Simulation summary

LAK predicts that K3InCl6 in Fm-3m (at 4.5 GPa) has an electron band mass of 0.45 m_e.
PBEsol predicts that ordered Ge₁.₅Si₁.₅N₄ in Cc (+1% isotropic strain within the (001) plane) has a distance from N to its farthest first-shell neighbor of 1.876 Å and a relative change in the (001) interplanar spacing of -0.598 %.
LDA predicts that WSSe in P3m1 (remark: doubtful: it includes the strain energy of another functional's geometry) has a formation energy from the elements of -0.79 eV atom⁻¹.
PBE+D3(BJ) predicts that TiSnTe₄ (titanium tin telluride) in P3m1 has a density of states within about 0.2 eV of the Fermi energy of 0.581 states/eV per atom.
PBEsol predicts that cubic SrF2 in Fm-3m has a K_0 of 73 GPa. In the lab, it shows a bulk modulus of 74 GPa.
SevenNet-l3i5 (machine-learned potential) predicts that ZnSiPAs in R3m (-1% biaxial strain in the (0001) plane) has a strain energy E_s of 1.307 meV/atom and a ⟨σ_∥⟩ (tension positive) of -1.009 GPa.
PBE gives β-LaSc₃B₄O₁₂ a lattice parameter a of 9.888 Å, a cell parameter along the c axis of 8.054 Å, a ρ of 3.719 g/cc and an average nearest-neighbour interatomic distance of 1.543 Å. Experiment gives LaSc3B4O12 (phase not stated) a density of 3.8 g/cm³ (single crystal).
MACE-MPA-0 (machine-learned potential) predicts that ReFe₃N (rhenium iron nitride) in Pm3̄m has a formation energy from the elements of 0.11 eV atom⁻¹.
PBEsol predicts that YbTiWO6 in P4mm has a density of states within about 0.2 eV of the Fermi energy of 0.777 states/eV per atom.
PET-MAD-S 1.6 (machine-learned potential) gives ScAuGe (scandium gold germanide) in F4̄3m a K_0 of 100 GPa.
PET-OMat-S (machine-learned potential) gives cubic InN (-1% axial strain in the [111] direction) (remark: without LO-TO splitting) an ω_max(Γ) of 439 cm⁻¹. In experiments on InN (F-43m), the highest zone-centre phonon is 457 cm⁻¹ (film, Raman scattering).
r2SCAN gives cubic perovskite KMnF₃ in Pm3̄m a calculated band gap of 3.33 eV.
PET-MAD-S 1.6+D3(BJ) (machine-learned potential) predicts that ordered Zn₀.₈Hg₀.₂Te in Imm2 has a K_0 of 48 GPa.
PBE predicts that karrooite (MgTi2O5) in Cmcm (+1% biaxial strain in the (001) plane) has a lattice parameter a of 3.792 Å, a b-axis lattice constant of 9.912 Å, a cell parameter along the c axis of 10.04 Å, a ρ of 3.521 g/cc, an average nearest-neighbour interatomic distance of 1.911 Å and a minimum distance from O to its nearest neighbors of 1.824 Å. When MgTi2O5 (Cmcm) is measured, a = 3.745, b = 9.728, c = 9.99 Å (diffraction, on the paper's own axes). When unstrained MgTi2O5 (Cmcm) is measured, the density is 3.66 g/cm³ (theoretical full density).
PBEsol gives InGa₅Al₂N₈ (indium gallium aluminum nitride) in I4̄m2 (+0.5% isotropic strain within the (001) plane) a mean atomic volume of 11.7 Å³ per atom.
PBEsol predicts that CoAgGe₂ (cobalt silver germanide) in Pmn2₁ (remark: doubtful: it includes the strain energy of another functional's geometry) has a formation energy from the elements of 0.03 eV atom⁻¹.